Simulation summary

| crystal | space group | system | functional | result | experiment |
|---|---|---|---|---|---|
| IrGe | Pnma, no. 62 | -0.5% (001) biaxial strain | r2SCAN | lattice constant a 5.542 Å; lattice constant b 3.577 Å; lattice constant c 6.303 Å; density 14.08 g/cm³; mean distance to the nearest neighbour 2.483 Å; shortest distance from Ir to its first shell of neighbours 2.483 Å | IrGe (Pnma): a = 5.6, b = 3.494, c = 6.287 Å (295 K, powder X-ray diffraction, on the paper's own axes) |
| Ti3VB4 | Pm | - | PBE | lattice constant a 4.509 Å; lattice constant b 3.023 Å; lattice constant c 6.013 Å; density 4.817 g/cm³; mean distance to the nearest neighbour 2.057 Å; β of the conventional cell 90.74 ° | - |
| Co₂TlF₆ | P1, no. 1 | - | PBE+U | lattice constant a 5.042 Å; lattice constant b 5.140 Å; lattice constant c 10.07 Å | - |
| AuAg2In3 | Amm2 | -1% uniaxial strain along [100] | LDA | lattice constant a 4.362 Å; lattice constant b 3.296 Å; lattice constant c 16.16 Å; density 10.82 g/cm³; mean distance to the nearest neighbour 2.841 Å; shortest distance from Au to its first shell of neighbours 2.832 Å | - |
| Ba₂SnTiO₆ | Pmm2, no. 25 | at p = 3 GPa | PBE | lattice constant a 4.073 Å; lattice constant b 8.096 Å; lattice constant c 4.133 Å; density 6.545 g/cm³; mean distance to the nearest neighbour 2.138 Å; mean distance from the Sn site to its 6 nearest neighbours 2.067 Å | - |
| Sb₄SeTe₅ | Cm, no. 8 | at p = 2 GPa | r2SCAN+D3(BJ) | lattice constant a 15.01 Å; lattice constant b 4.167 Å; lattice constant c 9.603 Å; density 6.681 g/cm³; mean distance to the nearest neighbour 2.811 Å; shortest distance from Sb to its first shell of neighbours 2.630 Å | - |
| Ti₂TaNbW₄ | P2/m, no. 10 | ε_[100] = +1.5%, uniaxial | PBEsol | lattice constant a 2.812 Å; lattice constant b 8.919 Å; lattice constant c 5.231 Å; density 14.21 g/cm³; mean distance to the nearest neighbour 2.724 Å; shortest distance from Ti to its first shell of neighbours 2.734 Å | - |
| α-MnTe | P63/mmc | +2.4% biaxial strain in the (0001) plane | PBE | lattice constant a 4.198 Å; lattice constant c 6.310 Å; density 6.294 g/cm³; mean distance to the nearest neighbour 2.892 Å; shortest distance from Te to its first shell of neighbours 2.892 Å; longest distance from Te to its first shell of neighbours 2.892 Å | unstrained MnTe (NiAs type, P63/mmc): a = 4.12, c = 6.69 Å; unstrained MnTe (hexagonal, P63/mmc): density = 6.2 g/cm³ |
| rock salt CaSe | Fm-3m, no. 225 | ε_[111] = +1.2%, uniaxial | PBEsol | lattice constant a 5.886 Å; density 3.877 g/cm³; mean distance to the nearest neighbour 2.943 Å; shortest distance from Ca to its first shell of neighbours 2.943 Å; longest distance from Ca to its first shell of neighbours 2.943 Å; mean transverse strain -0.326 % | unstrained CaSe (Fm-3m): a = 5.924 Å, density = 3.8 g/cm³ |
| Fe₂Co₂PdNi₃ | Pmm2, no. 25 | - | PBEsol | lattice constant a 3.559 Å; lattice constant b 3.568 Å; lattice constant c 7.044 Å; density 9.503 g/cm³; mean distance to the nearest neighbour 2.466 Å; shortest distance from Fe to its first shell of neighbours 2.436 Å | - |
| MoNbAl4 | P2 | - | PBE | lattice constant a 4.941 Å; lattice constant b 6.921 Å; lattice constant c 8.535 Å; density 5.066 g/cm³; mean distance to the nearest neighbour 2.658 Å; β of the conventional cell 90.01 ° | - |
| Gd₄Rh₄Si₃ | C2/c, no. 15 | - | PBE+U | lattice constant a 20.82 Å; lattice constant b 5.579 Å; lattice constant c 7.775 Å; β of the conventional cell 109.0 ° | - |